Simulation summary

compound  space group  system  theory  computed band gap [eV]  measured
TaIrS4  Pmn2_1, #31  -  PBE+D3(BJ)  0.24  -
TaW (110) surface  Cmme, #67  6.6 Å slab  r2SCAN meta-GGA  0.00  -
CuPt-ordered InP0.5As0.5  -  -  revPBE  0.15  -
Mg2ZnO3 (001) surface  I4/mmm, #139  12.7 Å slab  r2SCAN meta-GGA  2.83  -
2H-MoTe2  P6_3/mmc, #194  2D slab, 3-layer  HSE06@PBE  1.24  MoTe2 (P63/mmc): optical gap 1.1 eV (monolayer, direct)
cotunnite-type CaH2  Pnma  -  HSE06@PBE  4.18  -
ZnTa3Ga  Cmmm  -  WC  0.00  -
NaInO2 (10-10) surface  R-3m, #166  4.7 Å slab  WC  0.00  NaInO2 (R-3m): optical gap 3.85 eV (from a Tauc plot, at an unstated temperature, by diffuse reflectance, on a powder)